Computed values

crystal, symmetry, case, method, remark, result, observed
rhombohedral InHfSe2, "R-3m, #166", -, PBEsol, without LO-TO splitting, ω_max(Γ) 236 cm^-1, -
monoclinic Mg2Si2PSbAs2, "C2, #5", +3% biaxial strain in the (001) plane, rSCAN, -, calculated band gap 1.23 eV, -
Ga3PAsSb, Imm2, on the lattice of Al3PAsSb, HSE06, -, calculated band gap 1.00 eV, -
orthorhombic Al2NiAu2Zr3Mg, "Amm2, #38", -, PBEsol, -, average volume per atom 17.8 Å³ per atom, -
MoN, P63/mmc, at 1.5 GPa, r²SCAN, -, ab-plane electron-phonon resistivity at room temperature 13.32 μΩ-cm; ρ_ph(300 K) along c 55.72 μΩ-cm; e-ph coupling constant 0.726; electron mean free path λ (300 K) 4.690 nm, -
orthorhombic CuCoLaCa, "Amm2, #38", on the lattice of CaLaIrCu, HSE06, without LO-TO splitting, ω_max(Γ) 172 cm^-1, -
monoclinic Al2SrO4, "P2_1, #4", -, GAM, -, average volume per atom 14.2 Å³ per atom, volume = 13.71 Å³/atom (diffraction)
Ba3La3YO9, R3, -, HISS+SOC, doubtful: it includes the strain energy of another functional's geometry, Ba3Y4O9–Ba3La4O9 mixing energy (R3 endmembers as reference) 18.89 meV/atom, -
hexagonal VHf3N4, "P-6m2, #187", -, PBEsol, without LO-TO splitting, ω_max(Γ) 657 cm^-1, -
tetragonal SnIn2Au2Sb, "P-4m2, #115", -, PBEsol, -, formation energy -0.15 eV/atom, -
Sc2InN3, Immm, at 10 GPa, HSE06, -, calculated smallest direct gap 2.907 eV, -
rhombohedral B5Bi2As2Sb, "R3m, #160", +1% biaxial strain in the (0001) plane, PBEsol, -, E_strained − E_unstrained 2.689 meV/atom; average in-plane stress (tensile positive) 2.481 GPa, -
TaFeIr2, I-4m2, on the lattice of CrFeIr2, r²SCAN, -, electronic density of states near the Fermi level (within about 0.2 eV) 0.737 states/eV per atom; average electron speed at the Fermi level 3.108 10⁵ m/s; spin polarization near the Fermi level 3.94 %; maximum site-projected spin moment 2.671 μB, -
TiIrAgGa, F-43m, -, MACE-MPA-0 (machine-learned potential), -, lowest zone-centre optic mode frequency (negative when imaginary) 73.52 cm^-1, -
BeAg2I4, I-42m, -, rSCAN, -, electron effective mass 0.26 m0, -
La2AgC, R-3m, -, mBEEF, -, electronic density of states near the Fermi level (within about 0.2 eV) 0.720 states/eV per atom; average electron speed at the Fermi level 3.132 10⁵ m/s, -
monoclinic PtSnHf2S8, "C2/m, #12", -, GLLB-SC, -, electron effective mass 0.44 m0, -
Rb2PdF2Cl2, Pmm2, -, r²SCAN, -, formation energy -2.00 eV/atom, -
NbS2F2, P-1, -, SevenNet-l3i5+D3(BJ) (machine-learned potential), -, average volume per atom 16.9 Å³ per atom, -
Ge2N2O, Cmc21, +2% uniaxial strain along [010], r²SCAN, -, largest O–ligand distance in the first coordination shell 1.758 Å; avg. transverse strain ε_T -0.324 %, -
monoclinic NaHClBr, "Cm, #8", "+1.5% biaxial strain in the (100) plane, other dimensions held", PBEsol, -, E_strained − E_unstrained 1.199 meV/atom; average in-plane stress (tensile positive) 0.476 GPa, -
monoclinic GeBiF5, "C2/c, #15", -, PBEsol, -, formation energy -2.21 eV/atom, -
Au2InGaTe4, I-42m, -, HSE06, -, formation energy -0.32 eV/atom, -
monoclinic YIn3Sb2Te6, "Cm, #8", -, PBEsol, -, hole effective mass m_h* harmonically averaged over directions 0.426 m0; Hill-averaged shear modulus G_H 15.73 GPa; polycrystalline Young's modulus (Hill) 40.66 GPa; highest Γ-point phonon frequency of the simulation cell 160.0 cm^-1; InYTe2–InSbTe2 mixing energy (R3m endmembers as reference) 10.52 meV/atom; Poisson's ratio (Voigt–Reuss–Hill average) 0.292, -